GGA-PBE run on GaLuN3Y [Imm2, orthorhombic], at 3 GPa finished: lattice constant a = 3.279 Å, lattice constant b = 4.761 Å, lattice constant c = 9.700 Å, density = 8.237 g/cm³, mean distance to the nearest neighbour = 2.255 Å, shortest distance from Y to its first shell of neighbours = 2.313 Å
GGA-PBE run on half-Heusler hafnium nickel tin finished: lattice constant a = 6.115 Å, density = 10.34 g/cm³, mean distance to the nearest neighbour = 2.648 Å, shortest distance from Ni to its first shell of neighbours = 2.648 Å, longest distance from Ni to its first shell of neighbours = 2.648 Å [observed: a = 6.084 Å (diffraction), density = 10.5 g/cm³ (AgAsMg type, powder, X-ray density)]
GGA-PBEsol run on Na3Ag2 [P4/mmm], at 2 GPa finished: lattice constant a = 3.627 Å, lattice constant c = 16.62 Å, density = 4.323 g/cm³, mean distance to the nearest neighbour = 3.017 Å, shortest distance from Ag to its first shell of neighbours = 2.946 Å, longest distance from Ag to its first shell of neighbours = 3.041 Å
r²SCAN run on N2NaNb [R-3m, rhombohedral], +2% equibiaxial strain in (0001) finished: lattice constant a = 3.187 Å, lattice constant c = 16.72 Å, density = 4.873 g/cm³, mean distance to the nearest neighbour = 2.226 Å, shortest distance from Na to its first shell of neighbours = 2.517 Å, longest distance from Na to its first shell of neighbours = 2.517 Å [observed: unstrained N2NaNb (R-3m): a = 3.144, c = 16.942 Å (single crystal, single-crystal diffraction)]
GGA-PBEsol run on F4MnPd [Cmmm, orthorhombic], FM spin arrangement finished: lattice constant a = 7.000 Å, lattice constant b = 7.049 Å, lattice constant c = 3.213 Å, density = 4.972 g/cm³, mean distance to the nearest neighbour = 2.029 Å
rev-vdW-DF2 run on BN [Fmm2], -1.5% biaxial strain in the (010) plane finished: lattice constant a = 2.475 Å, lattice constant b = 6.548 Å, lattice constant c = 4.279 Å, density = 2.377 g/cm³, mean distance to the nearest neighbour = 1.427 Å, shortest distance from N to its first shell of neighbours = 1.427 Å [observed: unstrained BN (amorphous): density = 2.28 g/cm³]
GGA-PBEsol run on Ga4Al4N7P [Cm] finished: lattice constant a = 21.76 Å, lattice constant b = 3.227 Å, lattice constant c = 5.603 Å, density = 4.503 g/cm³, mean distance to the nearest neighbour = 1.927 Å, β of the conventional cell = 104.7 °
DFT-LDA run on cubic hafnium oxide [Fm-3m, cubic] finished: lattice constant a = 4.985 Å, density = 11.29 g/cm³, mean distance to the nearest neighbour = 2.159 Å, shortest distance from Hf to another atom = 2.159 Å [observed: a = 5.11 Å (cubic), density = 10.43 g/cm³ (cubic)]
GGA-PBE run on NbTaP2 [P-6m2], -3% uniaxial strain along [1-100] finished: lattice constant a = 3.258 Å, lattice constant c = 6.731 Å, density = 8.849 g/cm³, mean distance to the nearest neighbour = 2.527 Å, shortest distance from Ta to its first shell of neighbours = 2.528 Å, longest distance from Ta to its first shell of neighbours = 2.543 Å
r²SCAN run on PbSrNb2O6 [P4/mmm], +1.2% biaxial strain in the (001) plane finished: lattice constant a = 4.091 Å, lattice constant c = 8.053 Å, density = 7.103 g/cm³, mean distance to the nearest neighbour = 2.194 Å, shortest distance from Pb to its first shell of neighbours = 2.893 Å, longest distance from Pb to its first shell of neighbours = 2.901 Å
r²SCAN run on Sc2AlP3 [P-6m2], at 7.5 GPa finished: lattice constant a = 3.595 Å, lattice constant c = 9.198 Å, density = 3.384 g/cm³, mean distance to the nearest neighbour = 2.566 Å, shortest distance from Al to its first shell of neighbours = 2.527 Å, longest distance from Al to its first shell of neighbours = 2.527 Å
r²SCAN run on Zr2Ti3N5 [C2/m], at 1.5 GPa finished: lattice constant a = 10.30 Å, lattice constant b = 3.103 Å, lattice constant c = 7.599 Å, density = 6.218 g/cm³, mean distance to the nearest neighbour = 2.123 Å, shortest distance from Zr to its first shell of neighbours = 2.190 Å